- Y3InO (Pm-3m): DFT-PBEsol (remark: without LO-TO splitting) highest Γ-point phonon frequency 407 cm-1
- CuAu-ordered copper aluminum diselenide, +0.8% uniaxial strain along [110]: r2SCAN+D3(BJ) volume 21.1 Å³ per atom [measured: unstrained CuAlSe2 (I-42d): volume 21.54 Å³/atom (diffraction)]
- YPd2Ge2 (#139): DFT-HSE06 lowest zone-center optical phonon frequency (negative if imaginary) 80.77 cm-1
- Ba2Mg2SiGe (Pmc21): DFT-r2SCAN (remark: doubtful: the gap is so narrow that the bands may be inverted) harmonic average of the effective mass of holes over crystal directions 0.235 m_0
- ε-iron monosilicide: MACE-MPA-0 (machine-learned potential) (remark: without LO-TO splitting) highest Γ-point phonon frequency 382 cm-1 [measured: highest zone-centre phonon 466 cm⁻¹ (cubic, single crystal, 20 K, infrared reflectivity with Kramers-Kronig analysis)]
- CaLa2Zn3 (#123): DFT-PBEsol DOS within ~0.2 eV of E_F 0.767 states/eV per atom, shear modulus (VRH average) 26.04 GPa, Young's modulus (Voigt–Reuss–Hill average) 65.51 GPa, elastic stiffness coefficient c11 66.50 GPa, elastic stiffness coefficient c12 35.50 GPa, elastic stiffness coefficient c13 32.84 GPa
- SrLaRh2N2 (#115): TPSS (remark: doubtful: it includes the strain energy of another functional's geometry) formation energy per atom -0.67 eV/atom
- BaPdZn2Ga (Imm2), at 2 GPa: MACE-MPA-0 (machine-learned potential) (remark: without LO-TO splitting) highest Γ-point phonon frequency 170 cm-1
- Fr2K3Cl5 (C2/m): DFT-PBEsol elastic-constant Debye temperature T_D 146.5 K
- ordered Rb0.5Li0.5Br (#71), +1.5% uniaxial strain along [100], other dimensions held: DFT-HSE06 calculated band gap E_g 5.37 eV
- CsCa2InCl6 (#146): DFT-r2SCAN mass density 2.885 g cm⁻³, average nearest-neighbor distance 2.832 Å, a 7.605 Å, c 18.64 Å, ⟨d_NN⟩ (Cs site, 6-fold coordination) 3.656 Å
- Cs2GaCl5 (#107): DFT-r2SCAN a 7.555 Å, c 9.736 Å, mass density 3.065 g cm⁻³, average nearest-neighbor distance 2.620 Å, average distance d_avg from Cs to the 10 nearest atoms 3.665 Å
- Ca3MgCu2 (#123): DFT-r2SCAN DOS within ~0.4 eV of E_F 0.698 states/eV per atom, highest Gamma-point phonon wavenumber of the calculated cell 210.3 cm-1
- ScPdAg (#42): BLYP DOS within ~0.4 eV of E_F 0.537 states/eV per atom
- CuAgSn2N2O2 (#6): DFT-r2SCAN (remark: without LO-TO splitting) highest Γ-point phonon frequency 779 cm-1
- La6InPb3 (#25): HISS (remark: doubtful: it relaxed to a cell whose proportions differ from the given one's by over 8%) calculated band gap E_g 0.00 eV
- ordered InI0.5Br0.5 (#2): PET-OMat-S+D3(BJ) (machine-learned potential) bulk modulus K 14 GPa
- SrInN (#129): optB86b-vdW formation energy per atom -0.60 eV/atom
- TaMoW2 (#10): DFT-PBEsol DOS within ~0.2 eV of E_F 0.377 states/eV per atom, Fermi-surface average of v_F 7.635 10⁵ m/s, shear modulus (VRH average) 127.3 GPa, Young's modulus (Voigt–Reuss–Hill average) 332.4 GPa, ħω_p (directional average) 6.881 eV, ρ_0λ averaged over transport directions 9.345 10⁻¹⁶ Ω m²
- scandium chloride (#221): DFT-r2SCAN low-frequency dielectric constant 18.3
- Al3AsSb2 (#119), -1.5% uniaxial strain along [001]: DFT-PBEsol (remark: without LO-TO splitting) highest Γ-point phonon frequency 348 cm-1
- Cd5ZnS2Te4 (P3m1): DFT-PBEsol elastic stiffness coefficient c44 13.02 GPa, ν_H 0.349, v_L (polycrystal) 3.494 km/s, v_t (polycrystal) 1.685 km/s, elastic-constant Debye temperature T_D 181.9 K
- KNaCd2Bi2 (P4mm): B3LYP calculated E_g^dir 0.292 eV
- InGeGaTe3 (#42): HISS volume 27.8 Å³ per atom